DFT results

Within HSE03, In5P3As2 (I-4m2) is found to have a calculated lowest direct bandgap of 0.595 eV. Measurements on In5P3As2 (alloy, F-43m) find a band gap of 0.93 eV (film, 4 K, photoluminescence). Within LDA, GeS₂Sn (P4/mmm, no. 123) (remark: doubtful) is found to have an arithmetic mean of the Voigt and Reuss shear moduli of 36.36 GPa, a Young's modulus (Voigt–Reuss–Hill average) of 92.91 GPa, an elastic modulus C11 of 113.4 GPa, an elastic modulus C12 of 78.30 GPa, an elastic modulus C13 of 15.56 GPa and an elastic modulus C33 of 181.4 GPa. Within r²SCAN, CdSb (P6₃/mmc, no. 194) is found to have a D(E) averaged from about 0.2 eV below to about 0.2 eV above E_F of 0.480 states/eV per atom and an average electron speed at the Fermi level of 9.718 10⁵ m/s. O₃Se₃W₂ (Cmm2, no. 35) was studied in r²SCAN (remark: doubtful: it includes the strain energy of another functional's geometry), where its formation energy equals -1.06 eV/atom.